Calculated properties

We ran MS2 on ThOS (space group P4/nmm) and found that its V/N is 17.5 Å³/atom. In the lab, ThOS (P4/nmm) shows a volume of 17.62 Å³/atom (100 K, diffraction). When lithium azide (space group C2/m) is calculated with rev-vdW-DF2, the V/N is 10.7 Å³/atom. We ran LAK on anti-ReO3 copper nitride and found that its V/N is 14.4 Å³/atom. As measured, it has a volume of 13.87 Å³/atom (diffraction). When GeLi2PbS4 (space group I-42m) is calculated with AM05, the V/N is 20.6 Å³/atom. When Lu (space group P63/mmc) is calculated with optB88-vdW, the V/N is 28.1 Å³/atom. Experimentally, it has a volume of 29.69 Å³/atom (diffraction). We ran B3LYP on rhenium monosilicide (space group P213) and found that its V/N is 14.0 Å³/atom. As measured, it has a volume of 13.61 Å³/atom (diffraction). When chalcopyrite manganese germanium diarsenide is calculated with PBEsol, the V/N is 22.4 Å³/atom. We ran vdW-DF2 on Ba3GeS5 (space group Pnma) and found that its V/N is 30.1 Å³/atom. Measurements on it find a volume of 27.49 Å³/atom (296 K, diffraction). When zinc-blende gallium phosphide is calculated with vdW-DF-cx, the V/N is 20.3 Å³/atom. Measurements on GaP (F-43m) find a volume of 20.24 Å³/atom (diffraction). We ran PBE0 on beta′-CuZn and found that its V/N is 12.9 Å³/atom. When CuZn (Pm-3m) is measured, the volume is 12.77 Å³/atom (diffraction). When CoTiO3 (space group R-3) is calculated with PBEsol, the V/N is 9.9 Å³/atom. As measured, it has a volume of 10.27 Å³/atom (diffraction). When Si2Th3 (space group P4/mbm) is calculated with BLYP, the V/N is 27.1 Å³/atom. When Si2Th3 (P4/mbm) is measured, the volume is 25.50 Å³/atom (diffraction). We ran PBE on Ni3Sn-type InSc3 and found that its V/N is 23.3 Å³/atom. In experiments on it, the volume is 23.13 Å³/atom (diffraction). We ran PET-OMATPES (a learned potential that was trained on r2SCAN), at its own relaxed structure and not DFT's on potassium ferrite (space group Pbca) and found that its V/N is 15.7 Å³/atom. In the lab, KFeO2 (Pbca) shows a volume of 15.55 Å³/atom (diffraction). We ran r2SCANh on Ag6Mo10O33 (space group P-1) and found that its V/N is 13.3 Å³/atom. Experimentally, it has a volume of 13.71 Å³/atom (diffraction). When CdSb-type zinc monoantimonide is calculated with r2SCAN+D4, the V/N is 24.1 Å³/atom. Experiment gives ZnSb (Pbca) a volume of 24.41 Å³/atom (diffraction). We ran r2SCAN+rVV10 on B3Cd4LuO10 (space group Cm) and found that its V/N is 11.6 Å³/atom. Experiment gives it a volume of 11.77 Å³/atom (293 K, diffraction). When antifluorite sodium oxide is calculated with B3LYP, the V/N is 14.1 Å³/atom. When it is measured, the volume is 14.25 Å³/atom (diffraction). We ran revPBE+D3 on BaSm2ZnO5 (space group Pnma) and found that its V/N is 14.7 Å³/atom. Measurements on BaSm2ZnO5 (Pnma) find a volume of 14.66 Å³/atom (diffraction). We ran SCAN on CsPbI2Br (space group Pnma) and found that its V/N is 45.4 Å³/atom. In experiments on CsPbI2Br (P21/m), the volume is 48.16 Å³/atom (295 K, diffraction). We ran rev-vdW-DF2 on cubic spinel cadmium indate and found that its V/N is 14.1 Å³/atom. When it is measured, the volume is 13.75 Å³/atom (diffraction). We ran revPBE on D022 TaPd3 (space group I4/mmm) and found that its V/N is 15.8 Å³/atom. Experimentally, it has a volume of 15.01 Å³/atom (diffraction). We ran B3LYP on CsSbSe2 (space group P21/c) and found that its V/N is 43.1 Å³/atom. Measurements on it find a volume of 35.65 Å³/atom (diffraction). When PdTe2 (space group P-3m1) is calculated with PBE0, the V/N is 24.7 Å³/atom. Experimentally, it has a volume of 23.90 Å³/atom (113 K, diffraction).